First-principles data

## TiSi2O6 in C222
GGA-PBE results
lattice constant a: 5.179 Å
length of lattice vector b: 9.493 Å
lattice parameter c: 5.855 Å
density ρ: 2.308 g cm⁻³
avg. NN distance rNN: 1.650 Å

## CrFeCuGa in P4mm, external pressure of 16 GPa
GGA-PBE results
lattice constant a: 2.843 Å
lattice parameter c: 5.818 Å
density ρ: 8.516 g cm⁻³
avg. NN distance rNN: 2.447 Å
min. Ga–1NN distance: 2.433 Å
longest Ga bond length in the first coordination shell: 2.843 Å

## Ho2Zr7Co2Ge4 in P4/mbm
GGA-PBE results
lattice constant a: 12.63 Å
lattice parameter c: 3.788 Å

## Sr2TiSnO6 in I4/m, external pressure of 2 GPa
GGA-PBE results
lattice constant a: 5.629 Å
lattice parameter c: 8.089 Å
density ρ: 5.673 g cm⁻³
avg. NN distance rNN: 2.108 Å
min. Ti–1NN distance: 1.969 Å
longest Ti bond length in the first coordination shell: 1.972 Å

## Pd3P in Pnma, +0.8% [010] uniaxial strain
r²SCAN results
lattice constant a: 5.968 Å
length of lattice vector b: 7.543 Å
lattice parameter c: 5.238 Å
density ρ: 9.867 g cm⁻³
avg. NN distance rNN: 2.319 Å
min. Pd–1NN distance: 2.308 Å
expt.: Pd3P (Pnma): a = 5.971, b = 7.445, c = 5.166 Å (diffraction, on the paper's own axes); unstrained Pd3P (Pnma): density = 10.275 g/cm³ (x-ray)

## Ge2SeTe in Cm, -2% (010) biaxial strain
r²SCAN results
lattice constant a: 7.503 Å
length of lattice vector b: 4.101 Å
lattice parameter c: 6.850 Å
density ρ: 5.834 g cm⁻³
avg. NN distance rNN: 2.650 Å
min. Se–1NN distance: 2.584 Å

## 2H-WSSe in P63mc
PBE+D3(BJ) results
lattice constant a: 3.216 Å
lattice parameter c: 12.44 Å
density ρ: 8.794 g cm⁻³
avg. NN distance rNN: 2.452 Å
min. S–1NN distance: 2.412 Å
longest S bond length in the first coordination shell: 2.412 Å

## SiCN2H5BrCl2 in Pmm2, external pressure of 0.5 GPa
rev-vdW-DF2 results
lattice constant a: 5.418 Å
length of lattice vector b: 5.705 Å
lattice parameter c: 5.673 Å
density ρ: 2.121 g cm⁻³
avg. NN distance rNN: 1.506 Å
min. C–1NN distance: 1.091 Å